Calculated properties

[HISS] Sn5Ge2Si3 (Imm2): volume = 27.1 Å³ per atom
[PET-OMAD-S (machine-learned potential)] BaSe₃ (barium triselenide) (Aea2, no. 41): volume = 30.8 Å³ per atom [observed: BaSe3 (P-421m): volume = 28.15 Å³/atom (diffraction)]
[PBEsol] CsCl-type ruthenium aluminide, uniaxial strain ε = -4.5% along [111]: volume = 12.9 Å³ per atom [observed: unstrained RuAl (Pm-3m): volume = 13.39 Å³/atom (diffraction)]
[rVV10] At₃BrN₄Sn₄ (Fmm2, no. 42): volume = 25.3 Å³ per atom
[LAK] CdTi₅ (P6̄m2, no. 187), at 10 GPa: volume = 17.3 Å³ per atom
[PBEsol] ordered In₀.₇₅Ga₀.₂₅Sb (P4̄m2, no. 115): volume = 33.1 Å³ per atom
[PET-MAD-S 1.6 (machine-learned potential)] rock salt magnesium selenide (Fm3̄m, no. 225), uniaxial strain ε = -0.75% along [111]: volume = 20.4 Å³ per atom
[MACE-MPA-0 (machine-learned potential)] LaNiO3 (R-3c): volume = 11.9 Å³ per atom [observed: volume = 11.25 Å³/atom (diffraction)]
[MACE-MPA-0 (machine-learned potential)] Ca₂CoIn₄Ni (Amm2, no. 38): volume = 22.0 Å³ per atom
[LDA] B₂HfMo (Amm2, no. 38): volume = 11.0 Å³ per atom
[PET-MAD-S 1.6 (machine-learned potential)] PdSrTe (P6̄m2, no. 187): volume = 26.8 Å³ per atom
[rVV10] ordered TlI₀.₅Cl₀.₅ (Amm2, no. 38), (001)-plane biaxial strain: -1%: volume = 35.3 Å³ per atom